{"formula": "hexagonal NbRuGe", "sg": "P-6m2", "xc": "HSE06", "cell volume per atom [A^3/atom]": 15.1}
{"formula": "MgSnZn2Te4", "sg": "I-4", "xc": "GGA-PBEsol", "average electron effective mass [mₑ]": 0.42}
{"formula": "rhombohedral HgCd3S2Se2", "sg": "R3m", "xc": "r²SCAN", "N(E) within ~0.2 eV of EF [states/eV per atom]": 0.218}
{"formula": "rhombohedral LiH", "sg": "R3m", "case": "(0001) biaxial strain, ε = -4.5%", "xc": "GGA-PBEsol", "remark": "without LO-TO splitting", "ω_max(Γ) [cm-1]": 1190, "experiment": "unstrained LiH (Fm-3m): highest zone-centre phonon 592.4 cm⁻¹"}
{"formula": "rhombohedral MgSiO3", "sg": "R32", "xc": "rigid-ion Morse (force field)", "C44 [GPa]": 46.17, "Hill-averaged Poisson ratio": 0.343, "polycrystalline longitudinal elastic wave velocity vl [km/s]": 9.273, "S-wave velocity of the polycrystalline material [km/s]": 4.532, "ΘD (elastic) [K]": 725.9, "experiment": "MgSiO3 (Pbca): Poisson's ratio 0.215 (295 K, Voigt-Reuss-Hill average of measured elastic constants); MgSiO3 (enstatite, Pbca): Debye temperature 734 K (298 K, from elastic constants); MgSiO3 (perovskite, Pnma): longitudinal speed of sound 10.7 km/s (300 K), transverse speed of sound 6.7 km/s (isotropic aggregate value)"}
{"formula": "monoclinic Ac4N2Te3", "sg": "C2/m", "xc": "HSE06", "cell volume per atom [A^3/atom]": 32.0}
{"formula": "trigonal SnGeSi4", "sg": "P3m1", "case": "P = 2 GPa", "xc": "GGA-PBEsol", "cell volume per atom [A^3/atom]": 22.1}
{"formula": "rhombohedral LaAlO3", "sg": "R-3", "xc": "HSE06+BSE", "remark": "doubtful", "electron–hole binding energy of the lowest direct excitonic state [eV]": 0.805, "lowest bright exciton energy [eV]": 5.111, "index of refraction n at a wavelength of 589 nm accounting for electron-hole attraction": 2.082, "experiment": "LaAlO3 (phase not stated): refractive index 4.98 (at 299792 nm, at 1 THz)"}
{"formula": "triclinic Cu2InAlSeS3", "sg": "P1", "xc": "PET-MAD-S 1.6 (machine-learned potential)", "incompressibility [GPa]": 71}
{"formula": "tetragonal Mg2AgInSe4", "sg": "I-42m", "case": "P = 1 GPa", "xc": "PET-OMat-S+D3(BJ) (machine-learned potential)", "cell volume per atom [A^3/atom]": 26.2}
{"formula": "thortveitite-type Sc2Si2O7", "case": "(100) biaxial strain, ε = -1.5%", "xc": "mBEEF", "ΔE vs. the undeformed cell [meV/atom]": 4.717, "average in-plane stress (tensile positive) [GPa]": -4.173}
{"formula": "monoclinic TiS2", "sg": "C2/m", "xc": "evGW0@r2SCAN", "calculated electronic band gap [eV]": 1.00, "experiment": "TiS2 (P-3m1): band gap 0.2 eV (approximate, degenerate semiconductor)"}